First-principles data

Q: What does PBEsol+D3 give for a 2D form of BiSbSe2Te?
A: The calculated band gap is 0.8 eV.

Task: estimate the HSE06@PBE result for Ca2TeSe (space group No. 123) (1 + 1 superlattice).
Answer: calculated band gap 2.6 eV

Q: What does r2SCAN give for TaYSiGe (space group No. 7) (2 + 2 superlattice)?
A: The calculated band gap is 0.0 eV.

Q: What does PBE0@PBE give for GaIn2AlN4 (space group No. 6) (2 + 2 superlattice)?
A: The calculated band gap is 2.5 eV.

Task: estimate the HSE03 result for a 2D form of TiS2.
Answer: calculated band gap 0.4 eV

Q: What does PBEsol give for AlCNi3 (space group Pm-3m)?
A: The calculated band gap is 0.0 eV.

Q: What does HSE06@PBE give for a 2D form of PtSe2 (two layers, parallel, Se over Pt)?
A: The calculated band gap is 1.0 eV.

Q: What does HSE06 give for K2ClI (space group C2/m)?
A: The calculated band gap is 5.1 eV.

Q: What does SCAN give for YAl2Si2 (space group P-3m1)?
A: The calculated band gap is 0.0 eV.
In experiments on it, the band gap is 0 eV (CaAl2Si2 type, a metal, no gap).

Task: estimate the PBE result for a 2D form of WSe2 (two layers, parallel, Se over Se).
Answer: calculated band gap 1.5 eV

Task: estimate the r²SCAN+rVV10 result for γ′-GaNi3.
Answer: calculated band gap 0.0 eV
Experiment gives GaNi3 (Pm-3m) a band gap of 0 eV (Cu3Au type, a metal, no gap).

Task: estimate the r²SCANh result for NaCl-type BaSe.
Answer: calculated band gap 2.8 eV
Experiment gives BaSe (Fm-3m) a band gap of 3.42 eV (NaCl type, single crystal, 2 K, indirect, X conduction band to Γ valence band).

Q: What does PBE+D3(BJ) give for BaSrCuO2Br (space group R3m) (1 + 1 superlattice)?
A: The calculated band gap is 2.4 eV.

Q: What does TPSS give for Co2NiIrAl4 (space group P4/mmm) (1 + 1 superlattice)?
A: The calculated band gap is 0.0 eV.

Q: What does GW (G0W0 from PBE) give for Sn4TeSeS6 (space group No. 5) (1 + 1 superlattice)?
A: The calculated band gap is 2.5 eV.

Task: estimate the r2SCAN result for CrHfCN (space group No. 156) (remark: not the ground state).
Answer: calculated band gap 0.0 eV

Q: What does GLLB-SC give for Cd2ZnS2Te (space group Imm2)?
A: The calculated band gap is 1.2 eV.

Q: What does LDA (VWN) give for ZnGeAsP (space group No. 24) (1 + 1 superlattice)?
A: The calculated band gap is 0.7 eV.

Task: estimate the HSE06@PBE result for SnZrSrBaO6 (space group No. 123) (2 + 2 superlattice).
Answer: calculated band gap 3.7 eV

Q: What does PBE give for Y2TaNbO8 (space group P1) (1 + 1 superlattice)?
A: The calculated band gap is 2.9 eV.

Q: What does LAK give for WO3 (space group Pm-3m)?
A: The calculated band gap is 1.1 eV.
Measurements on WO3 (phase not stated) find a band gap of 2.8 eV (orthorhombic).

Task: estimate the LDA+SOC result for a sheet of WSSe.
Answer: calculated band gap 1.4 eV

Q: What does PBEsol give for wurtzite CdS (space group P63mc)?
A: The calculated band gap is 1.0 eV.
As measured, it has a band gap of 2.42 eV.

Task: estimate the LDA result for Li2ClBr (space group No. 26).
Answer: calculated band gap 5.2 eV

Q: What does PBEsol give for LaYAl2O6 (space group R-3) (2 + 2 superlattice)?
A: The calculated band gap is 4.6 eV.

Q: What does WC give for AgTaO3 (space group R-3c)?
A: The calculated band gap is 1.9 eV.

Q: What does HSE06 give for Mg3AsP (space group No. 111) (2 + 2 superlattice)?
A: The calculated band gap is 1.5 eV.

Q: What does B3LYP give for cubic TiSrO3?
A: The calculated band gap is 3.6 eV.
As measured, it has a band gap of 3.2 eV (cubic perovskite).

Q: What does PBEsol give for LiAg (space group R-3m) (1 + 1 superlattice)?
A: The calculated band gap is 0.0 eV.

Q: What does WC give for SnTa6Sb (space group No. 200) (1 + 1 superlattice)?
A: The calculated band gap is 0.0 eV.

Q: What does rSCAN give for In4P2SbAs (space group No. 115) (1 + 1 superlattice)?
A: The calculated band gap is 0.0 eV.

Q: What does PBEsol give for Zn2HgCdS2Se2 (space group No. 156) (1 + 1 superlattice)?
A: The calculated band gap is 0.6 eV.